CaH₂O₂, nanosheet, +0.75% biaxial strain in its plane
functional: MACE-MPA-0 (machine-learned potential)
minimum optical phonon frequency ω_min at the Γ point (imaginary modes negative): 248.1 cm-1

Bi₂InGaO₆ (space group P6̄m2)
functional: HSE06@PBE
theoretical band gap E_g: 2.32 eV

ZrSSe, nanosheet
functional: GFN1-xTB (tight binding)
average two-dimensional elastic modulus E_2D: 45.16 N/m

MgCdNF (space group P3m1)
functional: GGA-PBEsol
average volume per atom: 15.3 A^3/atom

FeGe2 (space group Fmmm), +4.5% shear strain between [100] and [001]
functional: GGA-PBE
density of electronic states g(E) within roughly 0.4 eV on either side of the Fermi level: 0.467 states/eV per atom
maximum local spin moment: 1.451 μ_B
τ_shear: 2.626 GPa
experiment: unstrained FeGe2 (I4/mcm): ordered moment = 1 μB (for Fe, 4.2 K, approximate)

CoPdGe2 (space group P21)
functional: GGA-PBE
density of electronic states g(E) within roughly 0.2 eV on either side of the Fermi level: 0.507 states/eV per atom

VTa₂NbC₄ (space group Pmm2), -1.5% uniaxial strain along [100]
functional: r²SCAN+rVV10
strain energy: 4.003 meV per atom
uniaxial stress σ (positive in tension): -7.634 GPa

In₃P₂Sb (space group P3m1)
functional: GGA-PBEsol
formation enthalpy: -0.11 eV per atom

LaSF (space group P4/nmm)
functional: GW (G0W0@PBE)
theoretical direct band gap: 2.673 eV
experiment: optical gap = 3.0 eV (tetragonal, PbFCl type, diffuse reflectance)

KSn2Br5 (space group I4/mcm)
functional: PET-OMat-S (machine-learned potential)
formation enthalpy: -1.17 eV per atom

ordered W₀.₂₅Mo₀.₇₅C (space group Imm2), +3% shear strain between [001] and [010]
functional: GGA-PBEsol
mean nearest-neighbor separation: 2.152 angstrom
shortest C nearest-neighbour distance: 2.148 angstrom
longest C–neighbour distance in the first coordination sphere: 2.225 angstrom

Na3BiSbCl9 (space group P3m1)
functional: PET-MAD-S 1.6 (machine-learned potential)
formation enthalpy: -1.42 eV per atom

TiPtTe₄ (space group P2/m), at 4 GPa
functional: vdW-DF2
total magnetic moment per atom: 0.04 μB/atom

Mn₂P₂O₇ (space group C2/m), started as C2/m
functional: PBE0
maximum local spin moment: 4.595 μ_B

ordered Na₀.₅Li₀.₅Cl (space group P4/mmm), -3% biaxial strain in the (001) plane
functional: GGA-PBE
remark: without LO-TO splitting
highest Γ-point phonon frequency: 257 cm-1

MgO, +0.75% uniaxial strain along [110]
functional: GGA-PBE
ε(0): 10.9
experiment: unstrained MgO (periclase, Fm-3m): static permittivity = 9.65 (at 1 MHz)

Ni₃Sb (space group P6₃/mmc)
functional: r²SCAN
average volume per atom: 12.6 A^3/atom
experiment: Ni3Sb (Pmmn): volume = 13.02 Å³/atom (diffraction)

LiBeP (space group P4/nmm), +1.5% biaxial strain in the (001) plane
functional: GGA-PBE
strain perpendicular to the (001) plane: -0.638 %

Gd₃RuRh (space group P6₃/m)
functional: PBE+U
formation enthalpy: -0.38 eV per atom

AlSb (space group F-43m), -1.2% biaxial strain in the (111) plane
functional: GGA-PBE
remark: doubtful
effective mass of electrons: 0.35 m₀
experiment: unstrained AlSb (F-43m): electron mass = 0.39 m_e (300 K)

ordered Hf₀.₁₂₅Ti₀.₈₇₅N (space group P2/m)
functional: GGA-PBEsol
length of lattice vector a: 5.205 angstrom
b-axis length: 3.004 angstrom
c-axis length: 9.959 angstrom
theoretical density: 6.773 g/cc
mean nearest-neighbor separation: 2.103 angstrom
β (conventional cell): 99.93 degrees

Sn (space group P6₃/mmc)
functional: GGA-PBEsol
average volume per atom: 35.4 A^3/atom
experiment: Sn (I41/amd): volume = 27.05 Å³/atom (diffraction)

Cd₃SSeTe (space group P3m1), -1.5% biaxial strain in the (0001) plane
functional: GGA-PBEsol
remark: without LO-TO splitting
highest Γ-point phonon frequency: 273 cm-1

AgAl3 (space group Pm-3m)
functional: PET-MAD-S 1.6 (machine-learned potential)
remark: without LO-TO splitting
highest Γ-point phonon frequency: 311 cm-1